C10H6Se2 (P-1): calculated and measured properties

Volume
- calculated, PET-OMat-S+D3(BJ) (machine-learned potential): 11.75 Å³/atom
- calculated, rVV10: 11.63 Å³/atom
- calculated, r²SCAN+D3(BJ): 11.62 Å³/atom
- calculated, r²SCAN+rVV10: 11.55 Å³/atom
- calculated, r²SCAN+D3(BJ)-ATM: 11.79 Å³/atom
- calculated, HSE06+D3: 12.22 Å³/atom
- measured: 12.25 Å³/atom (298 K, diffraction)